Computed values

formula, symmetry, theory, formation energy [eV/atom], experiment
Tl2Ge2Te3, C2, r2SCAN+rVV10, -0.12, -
tetragonal SrMg₃Zn, P4/nmm, PBEsol, -0.10, -
triclinic K₂BrCl₅, P-1, r2SCAN+rVV10, -1.24, -
YCdInSn, Pmmm, r2SCAN, -0.48, -
NaCl-type BaTe, -, HSE06, -2.05, "formation enthalpy -266 kJ/mol (NaCl type (B1), 298 K)"
triclinic Na₂(NO₂)(NO₃), P1, r2SCAN, -0.93, -
orthorhombic Li₃P₂, Immm, r2SCAN, -0.64, -
B2 YRh, Pm-3m, r2SCAN, -0.87, "formation enthalpy -152.2 kJ/mol (powder, direct synthesis calorimetry at 1473 K)"
ScTc2Al, Fm-3m, r2SCAN, -0.15, -
monoclinic VSbO₄, Cc, r2SCAN+rVV10, -2.10, -
LiTi2O4, Imm2, PBEsol, -2.90, -
trigonal Al₅Sb₃Te₂, P3m1, r2SCAN+rVV10, -0.28, -
orthorhombic Li₂BeO₂, Pbcn, r2SCAN, -2.36, -
γ-NH₄I, -, rev-vdW-DF2, -0.43, NH4I (Fm-3m): formation enthalpy -201.4 kJ/mol (298 K)
trigonal Hf₂N, P-3m1, r2SCAN, -1.36, -
hexagonal Sc₃AlO, P6₃/mmc, r2SCAN+rVV10, -1.59, -